Calculated properties

Q: What does r²SCAN give for Sc3Sb2Se [P-3m1, trigonal]?
A: The basal-plane resistivity due to electron-phonon scattering at 300 K is 28.37 μΩ cm, the c-axis resistivity due to electron-phonon scattering at 300 K is 45.24 μΩ cm, the electron-phonon interaction constant lambda is 0.258 and the mean free path of electrons at 300 K is 7.767 nm.

Q: What does GGA-PBEsol give for Zr2CAs [R3m, rhombohedral] (same cell size and shape as Ti2CAs)?
A: The basal-plane resistivity due to electron-phonon scattering at 300 K is 22.77 μΩ cm, the c-axis resistivity due to electron-phonon scattering at 300 K is 14.24 μΩ cm, the electron-phonon interaction constant lambda is 0.483 and the mean free path of electrons at 300 K is 5.571 nm.

Task: estimate the r²SCAN result for rutile-type RuO2.
Answer: basal-plane resistivity due to electron-phonon scattering at 300 K 30.32 μΩ cm, c-axis resistivity due to electron-phonon scattering at 300 K 36.15 μΩ cm, electron-phonon interaction constant lambda 0.633 and mean free path of electrons at 300 K 5.472 nm
As measured, it has a resistivity of 35 μΩ cm (rutile, 300 K) and a resistivity of 36 μΩ cm (along c, 295 K, AC four-probe).

Task: estimate the r²SCAN result for WVN [P3m1].
Answer: basal-plane resistivity due to electron-phonon scattering at 300 K 29.55 μΩ cm, c-axis resistivity due to electron-phonon scattering at 300 K 23.12 μΩ cm, electron-phonon interaction constant lambda 1.161 and mean free path of electrons at 300 K 2.180 nm

Q: What does r²SCAN give for IrPt [I41/amd, tetragonal]?
A: The basal-plane resistivity due to electron-phonon scattering at 300 K is 6.641 μΩ cm, the c-axis resistivity due to electron-phonon scattering at 300 K is 13.76 μΩ cm, the electron-phonon interaction constant lambda is 0.362 and the mean free path of electrons at 300 K is 7.971 nm.

Task: estimate the r²SCAN result for TiPdAl [P-62m, hexagonal].
Answer: basal-plane resistivity due to electron-phonon scattering at 300 K 236.5 μΩ cm, c-axis resistivity due to electron-phonon scattering at 300 K 34.53 μΩ cm, electron-phonon interaction constant lambda 0.445 and mean free path of electrons at 300 K 3.138 nm

Task: estimate the GGA-PBEsol result for YZr2Rh [P4mm, tetragonal] (remark: doubtful).
Answer: basal-plane resistivity due to electron-phonon scattering at 300 K 92.86 μΩ cm, c-axis resistivity due to electron-phonon scattering at 300 K 140.3 μΩ cm, electron-phonon interaction constant lambda 1.857 and mean free path of electrons at 300 K 1.325 nm

Task: estimate the GGA-PBEsol result for Ag3Al [R-3m].
Answer: basal-plane resistivity due to electron-phonon scattering at 300 K 5.285 μΩ cm, c-axis resistivity due to electron-phonon scattering at 300 K 4.742 μΩ cm, electron-phonon interaction constant lambda 0.257 and mean free path of electrons at 300 K 23.74 nm
In experiments on Ag3Al (P4332), the resistivity is 36.4 μΩ cm (298 K, printed as conductivity).

Task: estimate the GGA-PBEsol result for La3Te2S [P-3m1] (at 4 GPa).
Answer: basal-plane resistivity due to electron-phonon scattering at 300 K 30.86 μΩ cm, c-axis resistivity due to electron-phonon scattering at 300 K 26.77 μΩ cm, electron-phonon interaction constant lambda 0.354 and mean free path of electrons at 300 K 6.051 nm

Task: estimate the r²SCAN result for LaIr [P63/mmc, hexagonal].
Answer: basal-plane resistivity due to electron-phonon scattering at 300 K 20.99 μΩ cm, c-axis resistivity due to electron-phonon scattering at 300 K 19.90 μΩ cm, electron-phonon interaction constant lambda 0.181 and mean free path of electrons at 300 K 14.56 nm

Task: estimate the r²SCAN result for Y2PdAl6 [P-3m1, trigonal].
Answer: basal-plane resistivity due to electron-phonon scattering at 300 K 29.40 μΩ cm, c-axis resistivity due to electron-phonon scattering at 300 K 32.01 μΩ cm, electron-phonon interaction constant lambda 0.395 and mean free path of electrons at 300 K 6.637 nm

Q: What does r²SCAN give for CaRhP [I41md]?
A: The basal-plane resistivity due to electron-phonon scattering at 300 K is 63.02 μΩ cm, the c-axis resistivity due to electron-phonon scattering at 300 K is 76.83 μΩ cm, the electron-phonon interaction constant lambda is 0.708 and the mean free path of electrons at 300 K is 4.068 nm.

Q: What does r²SCAN give for TiMo2N [P4/nmm, tetragonal]?
A: The basal-plane resistivity due to electron-phonon scattering at 300 K is 29.33 μΩ cm, the c-axis resistivity due to electron-phonon scattering at 300 K is 71.41 μΩ cm, the electron-phonon interaction constant lambda is 0.938 and the mean free path of electrons at 300 K is 4.970 nm.

Q: What does r²SCAN give for CuHfP2 [P4/nmm, tetragonal]?
A: The basal-plane resistivity due to electron-phonon scattering at 300 K is 19.06 μΩ cm, the c-axis resistivity due to electron-phonon scattering at 300 K is 68.89 μΩ cm, the electron-phonon interaction constant lambda is 0.536 and the mean free path of electrons at 300 K is 6.096 nm.

Q: What does r²SCAN give for TaZnAl2 [I-4m2, tetragonal] (same cell size and shape as WZnAl2)?
A: The basal-plane resistivity due to electron-phonon scattering at 300 K is 12.37 μΩ cm, the c-axis resistivity due to electron-phonon scattering at 300 K is 10.63 μΩ cm, the electron-phonon interaction constant lambda is 0.216 and the mean free path of electrons at 300 K is 13.76 nm.

Q: What does GGA-PBEsol give for PtZnAg2 [P4mm, tetragonal] (same cell size and shape as PtAuAg2)?
A: The basal-plane resistivity due to electron-phonon scattering at 300 K is 4.728 μΩ cm, the c-axis resistivity due to electron-phonon scattering at 300 K is 4.621 μΩ cm, the electron-phonon interaction constant lambda is 0.218 and the mean free path of electrons at 300 K is 22.57 nm.

Q: What does r²SCAN give for LaZnSi [I-4m2, tetragonal]?
A: The basal-plane resistivity due to electron-phonon scattering at 300 K is 122.8 μΩ cm, the c-axis resistivity due to electron-phonon scattering at 300 K is 86.70 μΩ cm, the electron-phonon interaction constant lambda is 0.938 and the mean free path of electrons at 300 K is 3.216 nm.

Task: estimate the GGA-PBEsol result for HfNiGe [P63mc, hexagonal] (remark: doubtful).
Answer: basal-plane resistivity due to electron-phonon scattering at 300 K 32.06 μΩ cm, c-axis resistivity due to electron-phonon scattering at 300 K 81.37 μΩ cm, electron-phonon interaction constant lambda 0.242 and mean free path of electrons at 300 K 25.78 nm

Q: What does GGA-PBEsol give for Nb4InSiC2 [P-6m2] (on the lattice of Nb4InGaC2)?
A: The basal-plane resistivity due to electron-phonon scattering at 300 K is 21.22 μΩ cm, the c-axis resistivity due to electron-phonon scattering at 300 K is 151.5 μΩ cm, the electron-phonon interaction constant lambda is 0.452 and the mean free path of electrons at 300 K is 5.818 nm.

Q: What does r²SCAN give for HfZrAsP [P-6m2, hexagonal]?
A: The basal-plane resistivity due to electron-phonon scattering at 300 K is 22.92 μΩ cm, the c-axis resistivity due to electron-phonon scattering at 300 K is 38.18 μΩ cm, the electron-phonon interaction constant lambda is 0.178 and the mean free path of electrons at 300 K is 12.23 nm.

Task: estimate the r²SCAN result for LaAg4Zn2 [I4/mmm, tetragonal].
Answer: basal-plane resistivity due to electron-phonon scattering at 300 K 26.70 μΩ cm, c-axis resistivity due to electron-phonon scattering at 300 K 20.40 μΩ cm, electron-phonon interaction constant lambda 0.528 and mean free path of electrons at 300 K 5.897 nm

Task: estimate the GGA-PBEsol result for ZrNb5N6 [P-6m2].
Answer: basal-plane resistivity due to electron-phonon scattering at 300 K 19.71 μΩ cm, c-axis resistivity due to electron-phonon scattering at 300 K 30.65 μΩ cm, electron-phonon interaction constant lambda 0.216 and mean free path of electrons at 300 K 11.16 nm

Q: What does r²SCAN give for V3Ta5 [P4/mmm, tetragonal]?
A: The basal-plane resistivity due to electron-phonon scattering at 300 K is 24.00 μΩ cm, the c-axis resistivity due to electron-phonon scattering at 300 K is 40.95 μΩ cm, the electron-phonon interaction constant lambda is 1.235 and the mean free path of electrons at 300 K is 1.876 nm.

Q: What does r²SCAN give for SrMg2PtCd [I4mm, tetragonal]?
A: The basal-plane resistivity due to electron-phonon scattering at 300 K is 14.92 μΩ cm, the c-axis resistivity due to electron-phonon scattering at 300 K is 13.95 μΩ cm, the electron-phonon interaction constant lambda is 0.324 and the mean free path of electrons at 300 K is 10.82 nm.

Task: estimate the r²SCAN result for TiIrPt2 [P4/mmm, tetragonal].
Answer: basal-plane resistivity due to electron-phonon scattering at 300 K 22.17 μΩ cm, c-axis resistivity due to electron-phonon scattering at 300 K 16.44 μΩ cm, electron-phonon interaction constant lambda 0.363 and mean free path of electrons at 300 K 6.998 nm

Task: estimate the GGA-PBEsol result for CoSe [P63/mmc, hexagonal].
Answer: basal-plane resistivity due to electron-phonon scattering at 300 K 33.89 μΩ cm, c-axis resistivity due to electron-phonon scattering at 300 K 26.35 μΩ cm, electron-phonon interaction constant lambda 0.663 and mean free path of electrons at 300 K 2.768 nm

Task: estimate the r²SCAN result for Ti2WRh [P4/mmm, tetragonal].
Answer: basal-plane resistivity due to electron-phonon scattering at 300 K 13.69 μΩ cm, c-axis resistivity due to electron-phonon scattering at 300 K 18.23 μΩ cm, electron-phonon interaction constant lambda 0.333 and mean free path of electrons at 300 K 8.289 nm

Q: What does r²SCAN give for rocksalt TiN [Fm-3m, cubic] (+0.5% (001) biaxial strain)?
A: The basal-plane resistivity due to electron-phonon scattering at 300 K is 17.99 μΩ cm, the c-axis resistivity due to electron-phonon scattering at 300 K is 16.39 μΩ cm, the electron-phonon interaction constant lambda is 0.777 and the mean free path of electrons at 300 K is 3.604 nm.
Experimentally, unstrained TiN (face-centred cubic, Fm-3m) has a resistivity of 21.7 μΩ cm and a resistivity of 25 μΩ cm (298 K).

Q: What does r²SCAN give for Zr2RuSi2 [P4/mbm, tetragonal]?
A: The basal-plane resistivity due to electron-phonon scattering at 300 K is 62.16 μΩ cm, the c-axis resistivity due to electron-phonon scattering at 300 K is 43.04 μΩ cm, the electron-phonon interaction constant lambda is 0.262 and the mean free path of electrons at 300 K is 7.355 nm.

Task: estimate the r²SCAN result for Ru3Ni2Al5 [P4/mmm, tetragonal].
Answer: basal-plane resistivity due to electron-phonon scattering at 300 K 10.55 μΩ cm, c-axis resistivity due to electron-phonon scattering at 300 K 24.28 μΩ cm, electron-phonon interaction constant lambda 0.306 and mean free path of electrons at 300 K 8.831 nm

Task: estimate the r²SCAN result for ScZrSnN [P63mc, hexagonal] (same cell size and shape as ScTiSnN).
Answer: basal-plane resistivity due to electron-phonon scattering at 300 K 13.16 μΩ cm, c-axis resistivity due to electron-phonon scattering at 300 K 27.22 μΩ cm, electron-phonon interaction constant lambda 0.329 and mean free path of electrons at 300 K 9.815 nm

Q: What does r²SCAN give for rocksalt ZrN (+3% biaxial strain in (111), no Poisson relaxation)?
A: The basal-plane resistivity due to electron-phonon scattering at 300 K is 20.09 μΩ cm, the c-axis resistivity due to electron-phonon scattering at 300 K is 19.86 μΩ cm, the electron-phonon interaction constant lambda is 0.996 and the mean free path of electrons at 300 K is 3.671 nm.
Experiment gives unstrained ZrN (Fm-3m) an electron–phonon coupling constant of 0.67. Experiment gives unstrained ZrN (fcc, Fm-3m) a resistivity of 21 μΩ cm. Experiment gives unstrained ZrN (rock-salt, Fm-3m) a resistivity of 13.6 μΩ cm (bulk, approximate).